{"formula": "Ir2MoGa", "sg": "P4/mmm", "xc": "r²SCAN", "unscreened intraband plasma energy [eV]": 6.00, "minimum unscreened plasma energy over polarizations [eV]": 5.92, "solar-weighted absorptance of an optically thick sample [%]": 39, "luminous transmittance of a 10 nm thick film [%]": 13, "hyperbolic bandwidth [eV]": 0.00, "mean ε2 over 800–2500 nm (interband only, no Drude term)": 27}
{"formula": "La10Si8O3", "sg": "P6/mmm", "xc": "r²SCAN", "dNN(La–O) [angstrom]": 2.34, "shortest Si–Si bond length [angstrom]": 2.39, "dNN(La–Si) [angstrom]": 3.10}
{"formula": "BaAg3Bi2", "sg": "C2/m", "xc": "r²SCAN+rVV10", "Ba 5p electron count per atom (filled states)": 6.0, "centre of gravity of the occupied Ba 5p states with respect to the Fermi energy [eV]": -14.07, "Ag 4d electron count per atom (filled states)": 9.9, "centre of gravity of the occupied Ag 4d states with respect to the Fermi energy [eV]": -4.79, "Bi 6s electron count per atom (filled states)": 1.8, "centre of gravity of the occupied Bi 6s states with respect to the Fermi energy [eV]": -11.07}
{"formula": "Zr6IrIn", "sg": "R-3", "xc": "r²SCAN", "ρλ along the worst axis [×10⁻¹⁶ Ω m²]": 19.1}
{"formula": "MgAl2O4 spinel", "sg": "Fd-3m", "xc": "r²SCAN", "bandgap pressure coefficient αP [meV/GPa]": 49.8, "calculated volumetric deformation potential of the energy gap [eV]": -10.0, "calculated hydrostatic deformation potential of the lowest direct gap (dE/d ln V) [eV]": -9.99, "bulk modulus under hydrostatic loading [GPa]": 201, "experimental value": "bulk modulus 192 GPa (spinel, single crystal, 300 K, high-pressure single-crystal X-ray diffraction)"}
{"formula": "K6TlBr8", "sg": "P-31m", "xc": "HSE06", "calculated VBM–CBM gap [eV]": 0.8}
{"formula": "Pd4CuAg3", "sg": "I4/mmm", "xc": "r²SCAN", "average Bader volume of Pd [Å³]": 16.2, "average Bader volume of Cu [Å³]": 11.8, "average Bader volume of Ag [Å³]": 15.3}
{"formula": "Hf2PdSi2", "sg": "P4/mbm", "xc": "r²SCAN", "CIE 1976 lightness": 74, "redness (a*)": 4, "colour coordinate b*": 1, "chroma (C*ab)": 4}
{"formula": "SrFe3O(PO4)3", "sg": "P2_1/m", "xc": "r²SCAN+U", "B/G ratio": 2.09, "longitudinal speed of sound [km/s]": 6.43, "S-wave velocity VS [km/s]": 3.47, "Debye velocity [km/s]": 3.88, "θD [K]": 499, "lower limit of lattice thermal conductivity [W/m-K]": 1.4}
{"formula": "C6H10N8O8Zn3", "sg": "P21/c", "xc": "r²SCAN+rVV10", "volume [Å³ per atom]": 10, "experimental value": "volume 10.25 Å³/atom (120 K, diffraction)"}
{"formula": "Mn2Co4Sn2C", "sg": "I4/mmm", "xc": "r²SCAN", "Mn 3d projected DOS at the Fermi level (states/eV per Mn atom)": 0.31, "Co 3d projected DOS at the Fermi level (states/eV per Co atom)": 0.80, "Sn 5s projected DOS at the Fermi level (states/eV per Sn atom)": 0.029, "Sn 5p projected DOS at the Fermi level (states/eV per Sn atom)": 0.13, "C 2p projected DOS at the Fermi level (states/eV per C atom)": 0.25}
{"formula": "Sb3SBr7", "sg": "Cm", "xc": "HSE06", "calculated minimum vertical gap between the valence and conduction bands [eV]": 2.77, "calculated band gap with SOC [eV]": 2.41, "calculated minimum direct band gap with spin-orbit coupling [eV]": 2.67}
{"formula": "Ag3NbTe4", "sg": "P-43m", "xc": "r²SCAN+rVV10 shifted to the HSE06 gap", "linear absorption coefficient (direct transitions, 589 nm) [per μm]": 0.14, "maximum theoretical PV efficiency for a 0.5-micrometer-thick absorber (direct absorption only) [%]": 13.0}
{"formula": "Na3Nd2AcTe6", "sg": "C2/m", "xc": "r²SCAN+rVV10", "effective hole mass along the ab-plane normal [m₀]": 0.50, "effective mass of holes in the a direction [m₀]": 1.4, "hole effective mass along b [m₀]": 1.4}
{"formula": "K2TlRuBr6", "sg": "P-1", "xc": "r²SCAN+rVV10", "Ru-projected spin moment magnitude from a calculation with spin-orbit coupling [Bohr magnetons]": 0.77}
{"formula": "DyTiGe", "sg": "P4/nmm", "xc": "r²SCAN", "ε″ (interband, 0.5 eV)": 16, "ε″ (interband, 0.75 eV)": 16, "ε″ (interband, 1 eV)": 16, "ε″ (interband, 1.25 eV)": 22, "ε″ (interband, 1.5 eV)": 18, "ε″ (interband, 2 eV)": 19}